Compound	Space group	Case	Theory	Remark	Result	measured
antiperovskite Cu4N	Pm-3m	-	revTPSS	-	energy of formation 0.36 eV/atom	-
hcp Ni	P63/mmc	-	WC	-	density of states within about 0.2 eV of the Fermi level 1.968 states/eV per atom; mean Fermi velocity 2.169 10⁵ m/s; spin polarisation near the Fermi level -82.56 %; largest spin moment on one atom 0.661 μB	Ni (Fm-3m): ordered moment = 0.6 μB (for Ni, reduced to saturation at 0 K)
orthorhombic NbRb₃Se₃Te	#36	40% unlike-species pairs, Cm ordering	r²SCAN	-	energy of formation -1.25 eV/atom	-
rhombohedral Cu₃PtRh₃	#160	with the lattice vectors of Co₃PtCu₃	MS1	-	computed band gap 0.00 eV	-
Nb3WSi2C6	P3m1	-	PBEsol	-	energy of formation 0.20 eV/atom	-
trigonal AlGeHSr	#156	(101̄0) plane strained biaxially by +2%, remaining dimensions unchanged	HSE06@PBE	-	computed smallest direct gap 1.625 eV	-
tetragonal Ga₂SeSi	#122	-	PBEsol+D3	without LO-TO splitting	top optical phonon 416 cm-1	-
tetragonal AlMnNi₅	#123	-	PBEsol	not the ground state	bulk modulus 168 GPa	-
orthorhombic Cr₅Mn	#65	-	SevenNet-l3i5 (machine-learned potential)	-	volume 11.4 Å³/atom	-
V3CuN	Pm-3m	-	r²SCAN	-	volume 11.6 Å³/atom	-
trigonal O₆Se₂Zr	#164	-	r²SCAN+D3(BJ)	-	volume 15.7 Å³/atom	-
tetragonal AlCoFe	#107	with the lattice vectors of FeCoGa	PBEsol+DMFT	-	largest lasting moment of a d shell in the paramagnet 1.601 μB; largest instantaneous moment of a d shell 2.201 μB	-
IrNi3Si2	P-6m2	-	HSE06	doubtful: it includes the strain energy of another functional's geometry	energy of formation -0.50 eV/atom	-
triclinic C₂₂H₁₂O₄	#2	-	LDA	-	mean electron mass 2.99 m_e	-
GdAg2In	P4/mmm	P4/mmm order with 67% unlike pairs	PET-OMat-S (machine-learned potential)	-	shear modulus (Hill average) 13.44 GPa; Young's modulus (Hill average) 37.40 GPa; highest zone-centre vibration of the computed cell 129.5 cm⁻¹; energy relative to the Fm-3m order 137.5 meV/atom; Poisson's ratio (Hill average) 0.392	-
cubic CuNi	#221	with the lattice vectors of IrCu	HSEsol	-	computed band gap 0.00 eV	-
PtCu	C2/m	-	r²SCAN	-	density 15.73 g/cm³; mean distance to the nearest neighbour 2.633 Å; lattice constant a 9.826 Å; lattice constant b 2.724 Å; lattice constant c 4.550 Å; β of the conventional cell 116.3 °	PtCu (hongshiite, R-3m): density = 15.75 g/cm³
trigonal AgIn₉Ni₅	#157	ε_biax = -1% in the (0001) plane	r²SCAN	doubtful	energy relative to the unstrained cell 2.321 meV/atom	-
orthorhombic As₃NbO₇	#20	-	r²SCAN	doubtful: it includes the strain energy of another functional's geometry	energy of formation -1.60 eV/atom	-
trigonal HfS₈Sn₂V	#156	ferromagnetic order	OFR2	-	net moment 0.08 μB/atom	-
rhombohedral GaSbSeTe₂	#160	under 4 GPa pressure	WC	-	density of states within about 0.2 eV of the Fermi level 0.201 states/eV per atom	-
monoclinic Al₈Ir₃Pt₂Rh₃	#12	-	LDA+SOC	doubtful: it includes the strain energy of another functional's geometry	energy of formation -0.98 eV/atom	-
hexagonal CHfTi₂	#194	-	PBEsol	-	density 7.975 g/cm³; mean distance to the nearest neighbour 2.337 Å; lattice constant a 3.034 Å; lattice constant c 14.95 Å; mean distance from the Hf site to its 12 nearest neighbours 3.073 Å	-
Re3Fe2Ni2	Imm2	at 15 GPa	r²SCAN	-	density of states within about 0.2 eV of the Fermi level 0.725 states/eV per atom; spin polarisation near the Fermi level -17.88 %; largest spin moment on one atom 2.552 μB	-
monoclinic Ag₂MgS₂	#14	-	HSE06	-	computed smallest direct gap 1.035 eV	-
1T-hafnium disulfide	#164	-	r²SCAN+D3(BJ)	-	volume 22.2 Å³/atom	-
tetragonal AlAu₄Ca₅	#123	-	SevenNet-0 (machine-learned potential)	-	elastic constant C44 18.89 GPa; Poisson's ratio (Hill average) 0.342; longitudinal speed of sound in a polycrystal 3.107 km/s; transverse speed of sound in a polycrystal 1.522 km/s; elastic Debye temperature 174.6 K	-
monoclinic Br₂H₂Sn	#15	-	LDA	doubtful	hole mass (harmonic mean over directions) 1.714 m_e	-
C4H7I2NS2	Cc	+0.8% uniaxial strain along [010]	PET-MAD-S 1.6 (machine-learned potential)	-	volume 15.9 Å³/atom	unstrained C4H7I2NS2 (Cc): volume = 15.58 Å³/atom (293 K, diffraction)
orthorhombic Al₂Ga₃P₄Sb	#44	(001) plane strained biaxially by +4.5%, remaining dimensions unchanged	HSE06	-	mean distance to the nearest neighbour 2.480 Å; shortest distance from Ga to its first shell of neighbours 2.464 Å; longest distance from Ga to its first shell of neighbours 2.645 Å	-
tetragonal BGaIn₂P₄	#121	with the lattice vectors of In₂GaBAs₄	PBEsol0	-	computed band gap 1.76 eV	-
ZrPt2In	Fm-3m	-	r²SCAN+SOC	-	density of states within about 0.4 eV of the Fermi level 0.541 states/eV per atom	-